PBEsol gives Sb₂MnFeO₆ (#146) (remark: not the ground state) a largest on-site spin moment of 3.475 μ_B.

CHGNet 0.3.0+D3(BJ) (machine-learned potential) predicts that ordered Hf₀.₂₅Zr₀.₇₅O₂ (#38) (+2.25% uniaxial strain along [010]) has a V/N of 11.4 Å³ per atom.

PET-OMAD-S (machine-learned potential) predicts that BiNbLi₂O₆ (#146) (R3 order with 50% unlike pairs) has a V/N of 12.8 Å³ per atom.

PBE+D3(BJ) predicts that Hg2AsCl (P3m1) (on the lattice of Cd2AsCl) has a lowest Γ-point phonon frequency excluding acoustic modes (imaginary reported as negative) of 14.23 cm-1.

PET-OMat-S (machine-learned potential) gives NbSiC₂ (#186) an elastic stiffness c44 of 42.11 GPa, a VRH Poisson's ratio of 0.315, a longitudinal sound velocity v_l (polycrystalline) of 7.714 km s⁻¹, a polycrystalline transverse sound velocity of 4.011 km s⁻¹ and a Debye temperature derived from elastic moduli of 576.4 K.

PBEsol gives ordered Hf₀.₈Zr₀.₂N (#87) a V/N of 11.4 Å³ per atom.

SCAN gives B1 InN a V/N of 12.5 Å³ per atom. In experiments on InN (P63mc), the volume is 15.39 Å³/atom (diffraction).

PBE predicts that Zn₆VTi (#123) (+1.5% uniaxial strain along [110]) has a length of lattice vector a of 3.908 Å, a unit cell dimension c of 7.654 Å, a crystal density of 6.978 g/cm3, a mean distance to the closest neighbouring atom of 2.714 Å, a minimum distance from V to its nearest neighbors of 2.703 Å and a largest V–ligand distance in the first coordination shell of 2.781 Å.

AM05 gives D0a Ni₃Nb a calculated electronic band gap of 0.00 eV.

LDA gives Mg2CdZn2O5 (R3m) (remark: doubtful: it includes the strain energy of another functional's geometry) a heat of formation of -1.92 eV per atom.

r2SCAN gives thortveitite-type V₂Zn₂O₇ (-2.4% uniaxial strain along [100]) a CBM effective mass of 1.46 m_0.

PBE predicts that SnSe₂O₆ (#14) has a crystal density of 3.912 g/cm3, a mean distance to the closest neighbouring atom of 1.776 Å, a length of lattice vector a of 5.387 Å, a unit-cell edge length b of 7.449 Å, a unit cell dimension c of 9.497 Å and an angle β between the conventional lattice vectors a and c of 123.9 deg. When it is measured, the density is 4.68 g/cm³ (β, monoclinic, single crystal, calculated from X-ray cell) and a = 4.784, b = 8.529, c = 6.943 Å (single crystal, single-crystal X-ray diffraction, on the paper's own axes).

PET-OMat-S (machine-learned potential) predicts that VTiO4 (Cmmm) (on the lattice of GeTiO4) (remark: without LO-TO splitting) has a top zone-centre optical mode of 787 cm-1.

rigid-ion Morse (force field) predicts that Ti₂CaBaO₆ (#121) (+1.2% biaxial strain in the (100) plane) has a V/N of 12.4 Å³ per atom.

PET-OMat-S (machine-learned potential) predicts that zeta-Fe2N-type W₂C (-0.8% uniaxial strain along [001]) has a V/N of 12.6 Å³ per atom.

PBEsol gives ZrO2 (P42/nmc) (at 7.5 GPa) (remark: without LO-TO splitting) a top zone-centre optical mode of 676 cm-1. In experiments on ZrO2 (tetragonal, P42/nmc) at ambient pressure, the highest zone-centre phonon is 648 cm⁻¹ (powder, Raman spectroscopy).

PBE gives ordered AlP₀.₅As₀.₅ (#9) (remark: doubtful: it includes the strain energy of another functional's geometry) a total energy with respect to the Cm-ordered phase of -0.007 meV/atom.

PBE gives Ag7CuNi4Sn4 (Pm) (+1% biaxial strain in the (010) plane) a V/N of 17.1 Å³ per atom.

PBEsol predicts that In6GaAlN8 (P3m1) (-4.5% uniaxial strain along [0001]) has a calculated electronic band gap of 0.42 eV.

PET-OMAD-S (machine-learned potential) gives Co₂LiNaO₄ (#25) a V/N of 9.5 Å³ per atom.

optB88-vdW gives a two-dimensional crystal of SnSSe a calculated smallest direct gap of 1.312 eV.

optB86b-vdW gives Li₉P₂N (#166) (-1.5% biaxial strain in the (10-10) plane) a m_h* (harmonic average over directions) of 0.956 m_0.

PBE gives PrCr2B2 (Fddd) a V/N of 14.2 Å³ per atom.

GFN1-xTB (tight binding) predicts that AlGaInP₃ (#156) has a G_Hill of 32.38 GPa, a polycrystalline Young's modulus (Hill) of 84.35 GPa, an elastic stiffness c11 of 117.3 GPa, an elastic stiffness c12 of 50.69 GPa, an elastic stiffness c13 of 42.22 GPa and an elastic stiffness c33 of 136.8 GPa.

GW (G₀W₀@PBE) predicts that cinnabar (HgS) (-0.75% biaxial strain in the (10-10) plane) has a calculated electronic band gap of 1.92 eV. Experimentally, unstrained HgS (red, P3121) has a band gap of 2.07 eV.

PBE+U gives NiCuBaF₇ (#5) a V/N of 13.3 Å³ per atom.

HSE06@PBE gives Ga₂InN₃ (#156) (+4.5% shear strain between [11-20] and [0001]) a calculated electronic band gap of 1.33 eV.

RPBE gives LiF (#225) a calculated electronic band gap of 8.61 eV. In the lab, it shows a band gap of 13.6 eV (direct, at zone centre).

LAK predicts that Al₂Ga₄N₅Sb (#6) (remark: doubtful) has a DOS near E_F (about ±0.4 eV) of 0.091 states/eV per atom.

PBE gives Sn₂GeSiO₈ (#47) a m_h* (harmonic average over directions) of 1.653 m_0.

MACE-MPA-0+D3(BJ) (machine-learned potential) gives GaInO₃ (#161) a heat of formation of -1.92 eV per atom.

rev-vdW-DF2 predicts that PtSnTaS₆ (#156) has a length of lattice vector a of 3.537 Å, a unit cell dimension c of 16.93 Å, a crystal density of 6.219 g/cm3, a mean distance to the closest neighbouring atom of 2.486 Å, a minimum distance from Pt to its nearest neighbors of 2.393 Å and a largest Pt–ligand distance in the first coordination shell of 2.394 Å.